DFT results

Cu2 Ni1 Sn4(001) surface (C2/m), 5.1-Å-thick slab by HSE06 (remark: doubtful: it includes the strain energy of another functional's geometry) → surface energy 0.6 J/m²
Al2 Ca1 Pt7 Sr2 (R-3m), Pb at the Al position (PbAl), dopant: Pb, 25% by GGA-PBEsol → density of states within about 0.4 eV of the Fermi level 0.414 states/eV per atom
vanadium trichloride (VCl3) (P-31m) by rVV10 → volume 22 Å³ per atom [experimental value: VCl3 (R-3): volume = 22.62 Å³/atom (diffraction)]
Cu7 Rh3(110) surface (C2/m), 3.5-Å-thick slab by PET-MAD-S 1.6 (machine-learned potential) → surface energy 2.1 J/m²
La1 Mg1 Sn2 (I-42m), Sr at the La position (SrLa) (12-fold site), sublattice concentration 1/8 by HISS → density of states within about 0.4 eV of the Fermi level 0.232 states/eV per atom
Mo1 Rh1 Ti3 (Cmcm) by GGA-PBEsol → energy of formation -0.4 eV per atom
Sc6PdSi2 (P31m), As substituting for Si, 1 in 6 by r²SCAN (remark: doubtful: the cells may differ in a second way, such as a distortion that only some of them made, so their differences needn't come from the stated change) → lattice constant a 7.350 Å, lattice constant c 3.932 Å, mean distance from the doped site to its 9 nearest neighbours 2.917 Å, change in volume per atom -0.244 %
Ge2 Rh2 Tb1 (I4/mmm) by MVS → density of states within about 0.2 eV of the Fermi level 0.532 states/eV per atom, spin polarisation near the Fermi level -5.62 %, largest spin moment on one atom 5.923 μB [experimental value: ordered moment = 9.4 μB (for Tb)]
ordered GaTe0.125Se0.5S0.375 (P3m1), neutral Ga-on-Se antisite (GaSe) (site 2 of 4), 48-atom cell, chemical potentials of the pure elements by r2SCAN+D3(BJ) → defect formation energy 3.4 eV
Ca1 Rb2 Se4 Th1 (P2/m), neutral vacancy on the Th sublattice (VTh), 32-atom cell, chemical potentials of the pure elements by GGA-PBEsol → defect formation energy 10.2 eV
ordered Hg0.5Zn0.5Se (Pna2_1) by HSE06 → energy of formation -0.6 eV per atom
Bi4 O11 V2 (P-1) by HSE06 → lattice constant a 5.744 Å, lattice constant b 5.752 Å, lattice constant c 8.256 Å
rhombohedral graphite (carbon), substitutional Cl dopant (ClC), sublattice concentration 1/64 by r2SCAN+rVV10 (remark: doubtful: the cell's symmetry or starting geometry may have kept it from a lower structure) → substitution energy 8.3 eV
ordered Ga0.4Al0.6N (R3m) by HSE06 → theoretical widest gap near the Fermi level 4.196 eV, theoretical gap between filled and empty levels 4.196 eV [experimental value: Ga0.4Al0.6N (alloy, wurtzite, P63mc): band gap = 4.72 eV (film, 295 K, optical transmission)]
Al3 Mn1 Ni2 (P4/mmm), Tl at the Al position (TlAl) (13-fold site), sublattice concentration 1/12 by GGA-PBEsol → density of states within about 0.4 eV of the Fermi level 0.485 states/eV per atom, spin polarisation near the Fermi level -10.84 %, net spin moment of the cell 8.579 μB, largest spin moment on one atom 2.236 μB
N5 Ti6 (C2/m), neutral N interstitial (N(i)), N-rich limit, 33-atom supercell by r²SCAN → defect formation energy -2.8 eV